Simulation summary

crystal, space group, system, functional, result, measured
MgTiO3, "P4mm, tetragonal", -, r²SCAN+D3(BJ)-ATM, static dielectric constant 12.8, "MgTiO3 (R-3): static permittivity = 17 (ceramic, at 5 GHz)"
cubic perovskite CsCdF3, -, -, GGA-PBEsol, volume 17.8 Å3/atom, -
CdSO4, Cmcm, on the lattice of CaSO4, r²SCAN, mean NN distance 1.624 angstrom; mean Cd-site bond distance (CN = 8) 2.457 angstrom, -
LaAg, "Pm-3m, cubic", -, LDA, volume 25.5 Å3/atom, volume = 26.58 Å³/atom (diffraction)
Ba2ZrPbO6, P4/mmm, on the lattice of Ba2ZrTiO6, GGA-PBEsol, mean NN distance 2.192 angstrom; mean Pb-site bond distance (CN = 5) 2.064 angstrom, -
K2GeF6, "P-3m1, trigonal", -0.5% uniaxial deformation along [0001], GGA-PBEsol, total energy per atom referenced to zero strain 0.142 meV atom⁻¹; tension-positive uniaxial stress -0.215 GPa, -
HfZrGe2O8, "I-4, tetragonal", -1% uniaxial deformation along [110], GGA-PBE, theoretical band gap 3.91 eV, -
ordered SnS0.5Se0.5, -, "two-dimensional (2D) nanosheet, uniaxial strain of +1.2% parallel to the shortest primitive vector", PET-OMAD-S (machine-learned potential), total energy per atom referenced to zero strain 0.480 meV atom⁻¹; uniaxial stress as force per unit width (positive for tension) 0.293 N/m, -
Co2Pd2SiGe, Pm, -, PET-OMat-S (machine-learned potential), G_Hill 50.90 GPa; Hill-averaged Young's modulus 138.4 GPa; ν (Hill average) 0.359; vL (polycrystal) 5.050 km s⁻¹; vt (polycrystal) 2.366 km s⁻¹; Debye temperature from elastic wave velocities 336.1 K, -
Ti3V2CN4, R-3m, +1.2% uniaxial strain along [11-20], MACE-MPA-0 (machine-learned potential), total energy per atom referenced to zero strain 1.162 meV atom⁻¹; tension-positive uniaxial stress 3.316 GPa, -
Al2Cu, "P-3m1, trigonal", "under uniaxial strain of +1.5% in the [1-100] direction, other dimensions fixed", GGA-PBE, "near-Fermi-level density of states (DOS, window half-width ≈ 0.2 eV) 0.243 states/eV per atom; ⟨vF⟩ 10.02 10⁵ m/s", -
ordered ZnSe0.75Te0.25, "Cm, monoclinic", -, GGA-PBE, theoretical minimum vertical band gap 0.751 eV, -
ordered Sn0.25Si0.75O2, "Cmmm, orthorhombic", shear strain of +3.38% between the [010] and [001] directions, GLLB-SC, CBM effective mass 0.41 m0, -
LiPdIn2, "Fm-3m, cubic", -, LAK, volume 18.8 Å3/atom, -
In2SbBi, "P2_1/m, monoclinic", "+2.4% biaxial strain parallel to (001), zero out-of-plane strain", GGA-PBEsol, mean NN distance 3.050 angstrom; shortest Bi–neighbor distance in the first coordination shell 3.107 angstrom; distance from bismuth to the furthest atom in its first coordination sphere 3.120 angstrom, -
Ge5C7, P3m1, -3% biaxial strain in the (0001) plane, GFN1-xTB (tight binding), theoretical band gap 0.00 eV, -